First-principles data

MACE-MPA-0 (machine-learned potential) gives BaAgO2 in P4/mmm a minimum optical phonon frequency ω_min at the Γ point (imaginary modes negative) of 84.39 1/cm.

HSE06 gives RuRhCdSn in F-43m a minimum optical phonon frequency ω_min at the Γ point (imaginary modes negative) of 170.4 1/cm.

PBEsol predicts that RbSrCaO6I in R3 has an aggregate shear-wave velocity V_S of 2.602 km s⁻¹ and a θ_D from elastic constants of 342.2 K.

vdW-DF-cx predicts that Ca2VO3 in Immm (+0.8% [010] uniaxial strain) has a maximum atom-resolved spin moment of 2.491 μ_B.

PBEsol predicts that CSi3 in Pmmn has a V/N of 14.8 A^3/atom.

PBEsol predicts that La2Cu4Zn3Hg in C222 has a V/N of 18.3 A^3/atom.

PBEsol gives AgMg2GaSe4 in I-42m a hole conductivity effective mass (directional harmonic mean) of 0.408 m_e, a Hill-averaged shear modulus G_H of 16.20 GPa, a Young's modulus (Voigt–Reuss–Hill average) of 44.13 GPa, an elastic modulus C11 of 67.84 GPa and an elastic modulus C12 of 48.38 GPa.

As measured, FeGe2 (I4/mcm) has an ordered moment of 1.2 μB (tetragonal Al2Cu type, for Fe). r2SCAN gives CuAl2-type iron digermanide a N(E) within ~0.2 eV of E_F of 0.392 states/eV per atom, a spin polarization ratio near the Fermi energy of -9.74 % and a maximum atom-resolved spin moment of 2.006 μ_B.

PBEsol predicts that Pb2TiSe2S2 in Fmm2 has a bulk modulus K of 32 GPa.

PBEsol gives Cd2Zn2Se3Te in R3m a θ_D from elastic constants of 208.9 K.

PBEsol gives Sr2Y in R-3m a N(E) within ~0.2 eV of E_F of 1.921 states/eV per atom, a Fermi-surface average of v_F of 1.564 10⁵ m/s, a direction-averaged Drude plasma frequency of 2.013 eV, a Drude plasma energy ħω_p along the c axis of 2.018 eV, a mean ρ_0 × λ over crystal directions of 21.70 10⁻¹⁶ Ω m² and a resistivity–mean free path product in the basal plane of 21.58 10⁻¹⁶ Ω m².

revTPSS predicts that Mg5CdTe2SSe3 in Pmm2 (remark: doubtful: the gap is so narrow that the bands may be crossed or inverted) has a theoretical energy gap of 0.12 eV.

HSE06 gives Sc2PC in R-3m a bulk modulus K of 125 GPa.

r2SCAN gives Ta2WO8 in Cm (lattice fixed to that of V2WO8) a nearest-neighbor distance averaged over all atoms of 1.809 angstrom and a ⟨d⟩ from the Ta site to its 5 NNs of 1.911 angstrom.

PET-OMat-S (machine-learned potential) predicts that YScAlN3 in P3m1 has a ΔH_f of -1.52 eV/atom.

As measured, unstrained MgCu2SiS4 (Pmn21) has a volume of 18.83 Å³/atom (293 K, diffraction). SCAN+rVV10 gives wurtzite-stannite MgCu2SiS4 (under biaxial strain of -1.2% in the (010) plane) a V/N of 18.1 A^3/atom.